[DFT-HSE06] Lu6TaO12 (space group R-3): calculated band gap = 0.00 eV
[DFT-HSE06] BaCuAlSi2 (space group I-4m2), -0.8% strain applied along the [001] axis: calculated band gap = 0.00 eV
[DFT-HSE06] ZnIn3SbTe4 (space group P1): calculated band gap = 1.50 eV
[LC-ωPBE] ordered In0.8Al0.2As (space group I-4m2), constrained to the In4AlP5 lattice: calculated band gap = 5.78 eV
[DFT-HSE06] NbW2Mo9 (space group Immm), +1.5% equibiaxial strain in (010): calculated band gap = 0.00 eV
[DD-RSH-CAM] K2PdH2 (space group I4/mmm): calculated band gap = 2.05 eV
[r2SCAN+SOC] Mg3ZnSe2Te2 (space group R3m), constrained to the Cd3ZnSe2Te2 lattice: calculated band gap = 1.51 eV
[rSCAN] PdZnIn4 (space group P4/mmm): calculated band gap = 0.00 eV
[DFT-r2SCAN] MnSnF6 (space group P-1), constrained to the CuSnF6 lattice: calculated band gap = 1.82 eV
[DFT-HSE06] RaS2 (space group C2/c): calculated band gap = 2.89 eV
[SG4] SrCu2Sn2 (space group C2/m): calculated band gap = 0.00 eV
[HISS] Pt2CuAl (space group P4/mmm): calculated band gap = 0.00 eV
[DFT-HSE06] Ti2Mo2Se5Te3 (space group P3m1), constrained to the W2Mo2Se5Te3 lattice: calculated band gap = 0.00 eV
[DFT-r2SCAN] KLaS2 (space group R-3m), +1.5% strain applied along the [1-100] axis: calculated band gap = 3.01 eV; vs lab value: KLaS2 (R-3m): band gap = 3.82 eV (doped, band edge in photoluminescence excitation)
[DFT-HSE06] InAl3AsSb3 (space group Amm2): calculated band gap = 0.91 eV
[HISS] 4H-Ag, -2.4% strain applied along the [11-20] axis: calculated band gap = 0.00 eV; vs lab value: unstrained Ag (Fm-3m): band gap = 0 eV (a metal, no gap)
[DFT-HSE06] Mn3Pd2PtNi6 (space group C2/m) (remark: doubtful: the cell isn't fully relaxed): calculated band gap = 0.00 eV
[mTASK] BaCaSiS4 (space group P2_1/m): calculated band gap = 4.53 eV
[evGW0@r2SCAN] Ga2S3 (space group Imm2), +1% biaxial strain in the (001) plane: calculated band gap = 3.21 eV; vs lab value: unstrained Ga2S3 (Cc): band gap = 3.2 eV
[HISS+SOC] In5GaAsPSb4 (space group Cm): calculated band gap = 0.29 eV
[vdW-DF-cx] PdPtAgGa (space group I4/mmm), -1% equibiaxial strain in (001): calculated band gap = 0.00 eV
[HISS] Zn3TeS2 (space group I212121), +3% biaxial strain in the (001) plane, other dimensions held: calculated band gap = 2.15 eV
[DFT-r2SCAN] In2GaAlP4 (space group Pmm2): calculated band gap = 1.63 eV; vs lab value: Al0.25Ga0.25In0.5P (alloy, F-43m): band gap = 2.25 eV (disordered alloy, at direct-indirect crossover composition)
[GW (G₀W₀@HSE06)] ordered MgS0.25Te0.75 (space group R3m): calculated band gap = 3.45 eV